formula; space group; case; theory; result; experiment
orthorhombic Hf4N; Cmce; -; r2SCAN; "ρ_calc 13.14 g/cm3; ⟨dNN⟩ 2.218 Å; a-axis length 6.369 Å; lattice parameter b 11.24 Å; unit-cell parameter c 5.139 Å; avg. 1NN shell distance (Hf site) 2.217 Å"; -
monoclinic Rb2MgZn2S4; C2/m; -; PBEsol; "ρ_calc 3.677 g/cm3; ⟨dNN⟩ 2.563 Å; a-axis length 14.94 Å; lattice parameter b 3.826 Å; unit-cell parameter c 7.539 Å; angle between the a and c axes of the conventional cell 107.8 °"; -
monoclinic PdFe8Pt3; P2/m; -; PBEsol; "ρ_calc 12.37 g/cm3; ⟨dNN⟩ 2.584 Å; a-axis length 5.236 Å; lattice parameter b 3.697 Å; unit-cell parameter c 8.285 Å; angle between the a and c axes of the conventional cell 107.7 °"; -
monoclinic Si4Se5O; C2/m; -; PBEsol; "ρ_calc 4.586 g/cm3; ⟨dNN⟩ 2.368 Å; a-axis length 16.96 Å; lattice parameter b 3.386 Å; unit-cell parameter c 6.762 Å; angle between the a and c axes of the conventional cell 102.6 °"; -
orthorhombic Sc4CSeS2; Imma; ordered, space group Imma, 62% unlike pairs; r2SCAN; "ρ_calc 4.031 g/cm3; ⟨dNN⟩ 2.461 Å; a-axis length 7.202 Å; lattice parameter b 10.38 Å; unit-cell parameter c 7.385 Å"; -
tetragonal Zr8NiRuGa2; P422; -; r2SCAN; "ρ_calc 7.175 g/cm3; ⟨dNN⟩ 2.745 Å; a-axis length 6.602 Å; unit-cell parameter c 5.464 Å; average nearest-neighbor distance at the 10-coordinate Ru site 2.766 Å"; -
trigonal Cr2MoVN4; P3m1; ordered, space group P3m1, 9% unlike pairs; r2SCAN; "ρ_calc 7.340 g/cm3; ⟨dNN⟩ 2.055 Å"; -
BaVH6; R-3; -; PBEsol; "ρ_calc 3.690 g/cm3; ⟨dNN⟩ 1.859 Å; a-axis length 6.601 Å; unit-cell parameter c 6.952 Å; avg. 1NN shell distance (H site) 1.751 Å"; -
Ti4AlSiC2; P-6m2; -; r2SCAN; "ρ_calc 4.197 g/cm3; ⟨dNN⟩ 2.277 Å; a-axis length 3.054 Å; unit-cell parameter c 13.25 Å; average nearest-neighbor distance at the 12-coordinate Si site 2.872 Å"; -
rhombohedral Ru2Ag2Co; R3m; -; PBEsol; "ρ_calc 11.24 g/cm3; ⟨dNN⟩ 2.613 Å; a-axis length 2.699 Å; unit-cell parameter c 33.48 Å; average nearest-neighbor distance at the 12-coordinate Ag site 2.775 Å"; -
BaBi2S4; Cmcm; -; r2SCAN; "ρ_calc 5.881 g/cm3; ⟨dNN⟩ 2.816 Å; a-axis length 4.117 Å; lattice parameter b 13.51 Å; unit-cell parameter c 13.88 Å; average nearest-neighbor distance at the 6-coordinate Ba site 3.183 Å"; -
triclinic Ag2CdSiSTe3; P1; ordered, space group P1, 67% unlike pairs; HSE06; "ρ_calc 5.473 g/cm3; ⟨dNN⟩ 2.465 Å"; -
cubic NbWCo4; F-43m; -; r2SCAN; "ρ_calc 11.22 g/cm3; ⟨dNN⟩ 2.512 Å; a-axis length 6.720 Å; average nearest-neighbor distance at the 16-coordinate W site 2.817 Å"; -
monoclinic CsVCl6; C2/m; -; HSE06; "ρ_calc 2.452 g/cm3; ⟨dNN⟩ 2.427 Å; a-axis length 10.86 Å; lattice parameter b 7.388 Å; unit-cell parameter c 8.173 Å; angle between the a and c axes of the conventional cell 125.0 °"; -
BaSrAu2S2Br2; P4mm; -; r2SCAN; "ρ_calc 6.322 g/cm3; ⟨dNN⟩ 2.854 Å; a-axis length 5.119 Å; unit-cell parameter c 8.448 Å; average nearest-neighbor distance at the 8-coordinate Br site 3.396 Å"; -
triclinic Ti2Al3InN6; P1; -; PBEsol; "ρ_calc 4.429 g/cm3; ⟨dNN⟩ 1.919 Å; a-axis length 5.510 Å; lattice parameter b 5.524 Å; unit-cell parameter c 5.556 Å; average nearest-neighbor distance at the 4-coordinate Ti site 1.988 Å"; -
FeB2; P6/mmm; -; PBEsol; "ρ_calc 6.079 g/cm3; ⟨dNN⟩ 1.900 Å; a-axis length 3.034 Å; unit-cell parameter c 2.655 Å; average nearest-neighbor distance at the 12-coordinate Fe site 2.198 Å"; a = 3.045, c = 3.035 Å (diffraction)
monoclinic Y6Bi5S; C2/m; -; r2SCAN; "ρ_calc 7.471 g/cm3; ⟨dNN⟩ 3.037 Å; a-axis length 7.607 Å; lattice parameter b 13.14 Å; unit-cell parameter c 7.598 Å; angle between the a and c axes of the conventional cell 109.5 °"; -
tetragonal CuC4N6; P42/mnm; -; PBEsol; "ρ_calc 1.835 g/cm3; ⟨dNN⟩ 1.264 Å; unit-cell parameter c 7.261 Å"; -
NbIr; Pnma; -; PBEsol; "ρ_calc 14.99 g/cm3; ⟨dNN⟩ 2.620 Å; a-axis length 10.61 Å; lattice parameter b 4.343 Å; unit-cell parameter c 5.481 Å; avg. 1NN shell distance (Ir site) 2.828 Å"; NbIr (L1_0, P4/mmm): density = 15.2 g/cm³
orthorhombic Zr2Nb2CN3; Imm2; -; PBEsol; "ρ_calc 7.467 g/cm3; ⟨dNN⟩ 2.219 Å; a-axis length 3.078 Å; lattice parameter b 11.33 Å; unit-cell parameter c 5.384 Å; average nearest-neighbor distance at the 6-coordinate Nb site 2.257 Å"; -
LaAu4Sn3; P4/mmm; -; r2SCAN; "ρ_calc 11.19 g/cm3; ⟨dNN⟩ 2.821 Å; a-axis length 4.810 Å; unit-cell parameter c 8.231 Å; avg. 1NN shell distance (Sn site) 2.769 Å"; -
orthorhombic Co3PtAl4; Pmmm; -; r2SCAN; "ρ_calc 8.217 g/cm3; ⟨dNN⟩ 2.472 Å; a-axis length 3.066 Å; lattice parameter b 3.983 Å; unit-cell parameter c 7.939 Å; avg. 1NN shell distance (Co site) 2.630 Å"; -
cubic Y4Ir7Si6; Im-3m; -; r2SCAN; "ρ_calc 11.03 g/cm3; ⟨dNN⟩ 2.614 Å; a-axis length 8.258 Å; average nearest-neighbor distance at the 5-coordinate Si site 2.546 Å"; -
orthorhombic BeCu2SiS4; Ama2; -; HSE06; "ρ_calc 3.591 g/cm3; ⟨dNN⟩ 2.157 Å; a-axis length 7.351 Å; lattice parameter b 7.356 Å; unit-cell parameter c 10.00 Å"; -
La4BiS7; P-4m2; -; r2SCAN; "ρ_calc 5.641 g/cm3; ⟨dNN⟩ 2.908 Å; a-axis length 4.114 Å; unit-cell parameter c 17.20 Å; average nearest-neighbor distance at the 8-coordinate Bi site 3.187 Å"; -
rutile GeO2; P42/mnm; -; HSE06; "ρ_calc 6.247 g/cm3; ⟨dNN⟩ 1.872 Å; a-axis length 4.409 Å; unit-cell parameter c 2.862 Å; shortest distance between germanium and a neighbouring atom 1.872 Å"; density = 6.24 g/cm³ (tetragonal), a = 4.396 Å (298 K, X-ray powder diffraction)
monoclinic Ti3Se5; C2/c; -; r2SCAN; "ρ_calc 5.340 g/cm3; ⟨dNN⟩ 2.516 Å; a-axis length 12.26 Å; lattice parameter b 6.239 Å; unit-cell parameter c 9.451 Å; angle between the a and c axes of the conventional cell 112.1 °"; -
orthorhombic TiAu4; Pnma; -; r2SCAN; "ρ_calc 16.33 g/cm3; ⟨dNN⟩ 2.784 Å; a-axis length 4.981 Å; lattice parameter b 4.816 Å; unit-cell parameter c 14.17 Å; shortest distance between gold and a neighbouring atom 2.762 Å"; -
monoclinic Li2CdSiS3Te; Cm; -; HSE06; "ρ_calc 3.458 g/cm3; ⟨dNN⟩ 2.304 Å; a-axis length 8.125 Å; lattice parameter b 7.904 Å; unit-cell parameter c 6.853 Å; angle between the a and c axes of the conventional cell 124.4 °"; -
cubic SrAu4Sn; F-43m; -; r2SCAN; "ρ_calc 12.79 g/cm3; ⟨dNN⟩ 2.997 Å; a-axis length 8.021 Å; average nearest-neighbor distance at the 16-coordinate Sr site 3.363 Å"; -
orthorhombic Hf2RuPt; Pmmm; -; r2SCAN; "ρ_calc 15.54 g/cm3; ⟨dNN⟩ 2.830 Å; a-axis length 3.247 Å; lattice parameter b 4.636 Å; unit-cell parameter c 4.638 Å; average nearest-neighbor distance at the 12-coordinate Hf site 2.975 Å"; -